HgTe(100) surface (space group I$\bar{4}$m2), 8.8 Å thick layer by PBEsol → density of states within about 0.2 eV of the Fermi level 0.376 states/eV per atom
chalcopyrite CuGaTe$_{2}$ by r²SCANh → calculated widest gap near the Fermi level 1.095 eV, calculated gap between filled and empty levels 1.095 eV; vs experimental value: band gap 1.24 eV (300 K, p-type)
L10 NiCu by PBEsol → energy of formation 0.1 eV/atom
ordered W$_{0.25}$Mo$_{0.75}$Se$_{0.5}$Te$_{1.5}$ (space group Pm) by r2SCAN → density of states within about 0.4 eV of the Fermi level 0.299 states/eV per atom
Nb (space group Im-3m), (111) surface, 6.7 Å film by rev-vdW-DF2 (remark: doubtful: it includes the strain energy of another functional's geometry) → surface energy 2.7 J/m2; vs experimental value: Nb (Im-3m): mean surface energy 2.1 J/m² (high temperature, near melting point)
MnNbAs2 (space group P-3m1), (10-10) surface, 9.3 Å film by PBEsol → calculated band gap 0.0 eV
ordered AlAs$_{0.5}$P$_{0.5}$ (space group P3m1), neutral arsenic monovacancy (V$_\text{As}$) (site 2 of 3), 48-atom host supercell, chemical potentials taken from the elemental phases by MACE-MPA-0 (machine-learned potential) → defect formation energy 3.2 eV
ZrHf$_{2}$GeO$_{8}$ (space group Pmm2) by revPBE (remark: doubtful: it includes the strain energy of another functional's geometry) → energy of formation -2.7 eV/atom
TiMo4 (space group Fmmm), (010) surface, 9.0 Å film by PBE → mean distance to the nearest neighbour 2.685 Å, distance between the film's outermost nuclei 6.882 Å, shortest distance between two atoms 2.658 Å
ordered W$_{0.5}$Mo$_{0.5}$SO (space group Cmmm) by r2SCAN → mean distance from S to its 3 nearest neighbours 2.368 Å
Ni2GeSi (space group Pmn21) by LDA → volume 12 Å³/atom
Na2FeCoF6 (space group C2/m), neutral Na vacancy, 30-atom cell by LDA → net spin moment of the cell 22 μB, largest spin moment on one atom 3.825 μB
WNbS$_{2}$Se$_{2}$ (space group P3m1) by LDA → density of states within about 0.4 eV of the Fermi level 0.378 states/eV per atom
orthorhombic TiNiSi (space group Pnma), (010) surface, 7.3 Å film by SevenNet-0 (machine-learned potential) → surface energy 1.9 J/m2
As$_{2}$Te$_{3}$, neutral tellurium-on-arsenic antisite defect (Te$_\text{As}$) in a sheet, calculated in a cell of 30 atoms by HSE06@PBE → calculated widest gap near the Fermi level 0.963 eV, calculated gap between filled and empty levels 0.963 eV, net spin moment of the cell 1 μB, largest spin moment on one atom 0.203 μB
HfGeO4 (space group Cmmm), (100) surface, 9.7 Å film by LDA → electron affinity 7.2 eV
InAl2GaAs3Sb (space group Cm) by HSE06 → calculated band gap 0.9 eV
3R-CuInO$_{2}$ by PBEsol → volume 14 Å³/atom; vs experimental value: volume 13.60 Å³/atom (diffraction)
InBP$_{2}$ (space group R3m) by r2SCAN → volume 18 Å³/atom
HfZr$_{2}$N$_{2}$ (space group P2/m) by PET-MAD-S 1.6 (machine-learned potential) → highest zone-centre vibration of the computed cell 478.2 cm⁻¹, energy of mixing from Hf3N2 and Zr3N2 in the R-3m structure -7.666 meV/atom
hcp Ag(0001) surface (space group P6$_{3}$/mmc), 14.1 Å thick layer by LDA → calculated band gap 0.0 eV; vs experimental value: bulk Ag (phase not stated): band gap 0 eV (a metal, no gap)
ordered In$_{0.4}$Ga$_{0.4}$Al$_{0.2}$As(010) surface (space group Cm), 8.2 Å thick layer by HSE06@PBE → electron affinity 3.7 eV
TiSiC$_{2}$ (space group R3m), neutral carbon monovacancy (V$_\text{C}$) (next to 3 Si and 1 Ti), -1% biaxial epitaxial strain on (0001) (ordered-phase indexing), 64-atom simulation cell, elemental phases as reference by LDA (remark: doubtful: it includes the strain energy of another functional's geometry) → defect formation energy 2.2 eV
In$_{3}$PSb$_{2}$(010) surface (space group Imm2), 20.1 Å thick layer by revPBE+D3(BJ) → ionization energy 4.4 eV